Sc<sub>3</sub>Fe<sub>2</sub>CoSn<sub>3</sub> intermetallic [P-62m, no. 189]
functional: PBE
max. atomic spin moment m<sub>s</sub>: 1.930 μ_B

Ba₂SnRuO₆ [P4/mmm]
functional: HSE06
remark: doubtful
max. atomic spin moment m<sub>s</sub>: 1.518 μ_B

Mo<sub>3</sub>Ni<sub>5</sub>B<sub>2</sub> (molybdenum nickel boride) [P4/mbm, no. 127]
functional: PBE
max. atomic spin moment m<sub>s</sub>: 0.000 μ_B

Na<sub>2</sub>Ni<sub>2</sub>Zn<sub>4</sub>O<sub>7</sub> (sodium nickel zinc oxide) [P4<sub>2</sub>/mnm, no. 136]
functional: PBE+U
max. atomic spin moment m<sub>s</sub>: 1.790 μ_B

Cs3MnCo2F9 [P63/mmc]
functional: r2SCAN
max. atomic spin moment m<sub>s</sub>: 4.600 μ_B

CrMg<sub>2</sub>O<sub>9</sub>P<sub>2</sub> [Iba2, no. 45]
functional: r2SCAN
max. atomic spin moment m<sub>s</sub>: 2.120 μ_B

MoOS [F-43m, no. 216], +5.4% shear strain between [001] and [110]
functional: PBEsol
max. atomic spin moment m<sub>s</sub>: 1.715 μ_B
strain energy per atom: 1.204 meV/atom
tangential stress: 0.509 GPa

MnO<sub>2</sub> (manganese oxide) [P4<sub>2</sub>nm, no. 102], +1% biaxial strain in the (001) plane
functional: PBE
max. atomic spin moment m<sub>s</sub>: 2.513 μ_B
strain energy per atom: 1.903 meV/atom
average in-plane stress (tensile positive): 3.569 GPa
lab value: unstrained MnO2 (rutile, P42/mnm): ordered moment = 2.34 μB (for Mn, neutron scattering)

SSeV, atomically thin sheet
functional: r2SCAN
max. atomic spin moment m<sub>s</sub>: 1.077 μ_B

RbPdNiF<sub>5</sub> (rubidium palladium nickel fluoride) [Imma, no. 74]
functional: r2SCAN
max. atomic spin moment m<sub>s</sub>: 1.740 μ_B

Ca<sub>11</sub>Zn<sub>4</sub>Fe<sub>2</sub>As<sub>12</sub> (calcium zinc iron arsenide) [C2/m, no. 12]
functional: PBE
max. atomic spin moment m<sub>s</sub>: 2.760 μ_B

SrCaFe<sub>2</sub>O<sub>6</sub> (strontium calcium iron oxide) [P4/mmm, no. 123]
functional: revPBE
max. atomic spin moment m<sub>s</sub>: 3.029 μ_B

MgTl<sub>2</sub>CrF<sub>7</sub> (magnesium thallium chromium fluoride) [Ima2, no. 46]
functional: r2SCAN
max. atomic spin moment m<sub>s</sub>: 2.870 μ_B

FOV [P2<sub>1</sub>/c, no. 14]
functional: revTPSS
max. atomic spin moment m<sub>s</sub>: 1.863 μ_B

TiCoGe [P-62m]
functional: PBE
max. atomic spin moment m<sub>s</sub>: 0.246 μ_B

Li2CoTiO4 [P2/m]
functional: PBEsol
max. atomic spin moment m<sub>s</sub>: 0.916 μ_B